Compound, Space group, System, Method, Remark, Result, measured
Ag₂AlRu₆Nb₃, "Immm, orthorhombic", -, MACE-MPA-0 (machine-learned potential), -, shear modulus (Hill average) 79.85 GPa; Young's modulus (Hill average) 213.7 GPa; Poisson's ratio (Hill average) 0.338; longitudinal speed of sound in a polycrystal 5.695 km/s; transverse speed of sound in a polycrystal 2.816 km/s; elastic Debye temperature 377.4 K, -
Fe6IrAl, R-3m, -, PBEsol+SOC, -, magnetic moment 1.88 μB/atom, -
beta-V₂Mn₂O₇, "C2/m, monoclinic", biaxially strained by -0.8% in the (001) plane, HSE06 hybrid DFT, -, "largest spin moment on one atom 4.373 μB; energy relative to the unstrained cell 0.566 meV/atom; mean in-plane stress, positive in tension -0.846 GPa", "unstrained V2Mn2O7 (alpha, triclinic, P-1): ordered moment = 5.19 μB (single crystal, for Mn, 4 K, single-crystal neutron diffraction refinement)"
AlScZnTe₄, "I4̄, tetragonal", -, HSE06 hybrid DFT, -, calculated band gap 2.30 eV, -
Pt₁₂Fe₃Mn, "Im3̄m, cubic", -, PBEsol+DMFT, not the ground state, largest lasting moment of a d shell in the paramagnet 3.980 μB; largest instantaneous moment of a d shell 4.081 μB, -
Zr₆CO₂, "P3̄1m, trigonal", -, r2SCAN meta-GGA, -, density of states within about 0.2 eV of the Fermi level 0.780 states/eV per atom; shear modulus (Hill average) 70.00 GPa; Young's modulus (Hill average) 184.2 GPa; elastic constant C11 276.8 GPa; elastic constant C12 117.7 GPa; elastic constant C13 105.4 GPa, -
AlTi₂N, "P6₃/mmc, hexagonal", uniaxially strained by +1.6% along [0001], DFT (PBEsol), -, "density of states within about 0.2 eV of the Fermi level 0.465 states/eV per atom; energy relative to the unstrained cell 2.556 meV/atom; uniaxial stress, positive in tension 4.012 GPa", -
TiPSe, "Immm, orthorhombic", -, PET-OMat-S (machine-learned potential), -, lowest optical phonon at the zone centre (negative if imaginary) 129.8 cm⁻¹, -
InPd₂La₂, "P4/mbm, tetragonal", -, r2SCAN meta-GGA, -, volume 24.9 Å³/atom, -
OF2, P42/mnm, -, vdW-DF-cx, -, formation energy 0.35 eV/atom, -
GaNi₂Co, "P4/mmm, tetragonal", biaxially strained by -1% in the (001) plane, HSE06 hybrid DFT, without LO-TO splitting, highest zone-center phonon 274 cm-1, -
Al₈W, "I4/mmm, tetragonal", -, DFT (PBEsol), -, volume 15.7 Å³/atom, -